{"formula": "orthorhombic InI (indium monoiodide)", "sg": "No. 63", "xc": "MACE-MPA-0 (a learned potential that was trained on PBE), at its own relaxed structure and not DFT's", "volume [Å³/atom]": 40.1, "expt.": "volume = 37.20 Å³/atom (diffraction)"}
{"formula": "zircon-type neodymium orthovanadate", "xc": "r²SCAN", "highest zone-centre mode frequency (LO/TO splitting included) [cm⁻¹]": 956}
{"formula": "Heusler Pd2HfAl", "xc": "vdW-DF-cx", "volume [Å³/atom]": 16.1}
{"formula": "wurtzite ZnO", "sg": "P63mc", "xc": "rVV10", "isotropic shear modulus [GPa]": 40.3, "aggregate Young's modulus [GPa]": 110, "orientation-averaged Poisson's ratio": 0.361, "elastic constant C11 [GPa]": 188, "elastic constant C12 [GPa]": 110, "elastic constant C13 [GPa]": 94.7, "expt.": "shear modulus = 44.3 GPa, Young's modulus = 123.5 GPa (bulk reference value, conventional grain size), Poisson's ratio = 0.35, C11 = 209.7 GPa (zincite, single crystal, 298 K), C12 = 121.1 GPa (single crystal), C13 = 105.1 GPa (zincite, single crystal, 298 K)"}
{"formula": "rocksalt barium monoselenide", "sg": "No. 225", "case": "on the r2SCAN+rVV10 structure", "xc": "r2SCAN+rVV10 with independent particles and G0W0's gap", "electronic part of the relative permittivity (εel)": 4.39, "expt.": "electronic permittivity = 4.9 (rock-salt)"}
{"formula": "monoclinic CsLaP4O12", "sg": "No. 4", "xc": "revPBE+D3", "volume [Å³/atom]": 16.6, "expt.": "volume = 16.23 Å³/atom (293 K, diffraction)"}
{"formula": "marcasite FeTe2", "sg": "Pnnm", "xc": "PBE+U", "spin magnetic moment of Fe [Bohr magnetons]": 3.40}
{"formula": "monoclinic Bi3O4Cl", "sg": "No. 15", "xc": "optB86b-vdW", "volume [Å³/atom]": 18.6, "expt.": "volume = 18.66 Å³/atom (293 K, diffraction)"}
{"formula": "cubic LiI (lithium iodide)", "sg": "No. 225", "case": "on the r2SCAN+rVV10 structure", "xc": "G₀W₀@r2SCAN", "computed band-gap energy [eV]": 6.54, "expt.": "band gap = 6.1 eV (rock salt, mostly low-temperature values)"}
{"formula": "C40 chromium disilicide", "case": "on the r2SCAN structure", "xc": "RPA", "heat of formation [eV per atom]": -0.27, "expt.": "formation enthalpy = -0.2767 eV/atom (298 K)"}
{"formula": "hexagonal YAuGe", "sg": "No. 186", "xc": "PBEsol", "heat of formation [eV per atom]": -0.91}
{"formula": "tetragonal HfAg", "sg": "No. 129", "xc": "vdW-DF-cx", "cell length a [Å]": 3.397, "cell length c [Å]": 6.529}